NiAuTe (No. 216) by r²SCAN -> lowest Γ-point phonon frequency excluding acoustic modes (imaginary reported as negative) 92.26 cm⁻¹
hexagonal germanium dioxide, sheared by +4.5% between the [1-100] and [11-20] axes by GGA-PBEsol (remark: without LO-TO splitting) -> top zone-centre optical mode 904 cm⁻¹ [measured: unstrained GeO2 (P3121): highest zone-centre phonon 960 cm⁻¹ (Raman)]
Au2SiSb (No. 166) by optB88-vdW -> near-Fermi-level density of states (DOS, window half-width ≈ 0.2 eV) 0.411 states/eV per atom, average electron speed at the Fermi level 10.37 10⁵ m/s
Ta2Nb4CN2 (No. 5) by SevenNet-0 (machine-learned potential) -> enthalpy of formation -0.78 eV atom⁻¹
BeCdZn2Se4 (No. 8) by r²SCAN -> lowest Γ-point phonon frequency excluding acoustic modes (imaginary reported as negative) 46.65 cm⁻¹, mean high-frequency relative permittivity 6.245, n∞ (orientational average) 2.499
BaOsAsO6 (No. 149) by GAM (remark: not the ground state) -> net spin moment 0.32 Bohr magnetons per atom
Ta4Mo5 (P-3m1) by MACE-MPA-0 (machine-learned potential) -> lowest Γ-point phonon frequency excluding acoustic modes (imaginary reported as negative) 108.8 cm⁻¹
CsKGe2F6 (No. 6) by GGA-PBEsol -> S-wave velocity of the polycrystalline material 1.295 km/s, ΘD (elastic) 158.6 K
copper selenite (No. 2) by r2SCAN+D3(BJ) (remark: not the ground state) -> lowest Γ-point phonon frequency excluding acoustic modes (imaginary reported as negative) 89.60 cm⁻¹
TiSnTeSSe2 (P1) by HSE (remark: doubtful: it includes the strain energy of another functional's geometry) -> energy of mixing ΔE_mix (reference states: TiSnS2Se2 and TiSnTe2Se2, both in space group C2) 2.410 meV/atom
K3YV2O8 (No. 164) by GGA-PBEsol -> V/N 16.2 Å3/atom [measured: volume 16.37 Å³/atom (293 K, diffraction)]
PoTeSe4 (C2) by HSE06+D3(BJ) -> enthalpy of formation -0.03 eV atom⁻¹
Mn2ReFeB4 (No. 6) by GGA-PBEsol -> enthalpy of formation -0.44 eV atom⁻¹
wurtzite zinc sulfide (No. 186), -4.5% [1-100] uniaxial strain by PET-OMAD-S+D3(BJ) (machine-learned potential) -> E_strain 10.99 meV/atom, tension-positive uniaxial stress -3.960 GPa
Zn4SSeTe2 (No. 121) by LDA -> bulk modulus K 65 GPa
CaAg2In (No. 225) by r2SCAN-L -> V/N 21.8 Å3/atom
Cs2Li4BiSb (Pmm2) by r2SCAN+D4 (remark: doubtful) -> reciprocal of the direction-averaged inverse hole effective mass 0.342 m0
BaMgAg (P4/nmm) by GGA-PBEsol -> bulk modulus K 25 GPa
LiBaP (No. 187) by GGA-PBEsol -> ρ 3.977 g/cm³, ⟨dNN⟩ 2.799 angstrom, a-axis length 4.366 angstrom, lattice parameter c 4.433 angstrom, average nearest-neighbor distance at the 3-coordinate P site 2.521 angstrom
SrSnS2 (Cm) by PET-OMAD-S (machine-learned potential) -> lowest Γ-point phonon frequency excluding acoustic modes (imaginary reported as negative) -32.16 cm⁻¹
Mg3ZnGa2Al3 (No. 189) by vdW-DF3-opt1 -> enthalpy of formation -0.13 eV atom⁻¹
AuCuAl2Se4 (I-4), +2.25% shear strain between [100] and [001] by r²SCAN -> E_strain 0.428 meV/atom, shear stress component 0.244 GPa
Al2InGa (No. 123) by r²SCAN (remark: doubtful) -> near-Fermi-level density of states (DOS, window half-width ≈ 0.2 eV) 0.381 states/eV per atom, average electron speed at the Fermi level 12.54 10⁵ m/s
CaHe2SnF6 (No. 225) by GGA-PBEsol -> V/N 15.0 Å3/atom
Co4Si3Ge5 (P-43m) by HSE -> calculated band gap Eg 0.00 eV
GaB2As3 (No. 156), in the GaB2P3 lattice by r2SCAN+D4 -> near-Fermi-level density of states (DOS, window half-width ≈ 0.2 eV) 0.061 states/eV per atom
SrCuZn2Ga (No. 44) by PET-MAD-S 1.6 (machine-learned potential) -> Voigt–Reuss–Hill shear modulus 27.71 GPa, Young's modulus E in the Hill approximation 72.09 GPa, νH 0.301, vL (polycrystal) 4.011 km/s, S-wave velocity of the polycrystalline material 2.141 km/s, ΘD (elastic) 265.4 K
YNiAs (P63/mmc) by GGA-PBEsol -> near-Fermi-level density of states (DOS, window half-width ≈ 0.2 eV) 0.438 states/eV per atom, Voigt–Reuss–Hill shear modulus 57.63 GPa, Young's modulus E in the Hill approximation 149.0 GPa, νH 0.292, vL (polycrystal) 5.307 km/s, S-wave velocity of the polycrystalline material 2.874 km/s
LaInSb2Te6 (Imm2) by GGA-PBEsol (remark: doubtful) -> near-Fermi-level density of states (DOS, window half-width ≈ 0.2 eV) 0.381 states/eV per atom
Pb4S3Te (No. 12) by evGW0@r2SCAN -> calculated minimum direct band gap 0.894 eV
MgHf2N (C2/m) by GGA-PBEsol -> a-axis length 5.543 angstrom, length of lattice vector b 3.202 angstrom, lattice parameter c 7.833 angstrom, ρ 9.720 g/cm³, ⟨dNN⟩ 2.457 angstrom, average bond length from Hf to its 3 closest atoms 2.221 angstrom
Y2Tl2TeS3 (Cm) by LDA (remark: doubtful: it includes the strain energy of another functional's geometry) -> enthalpy of formation -1.43 eV atom⁻¹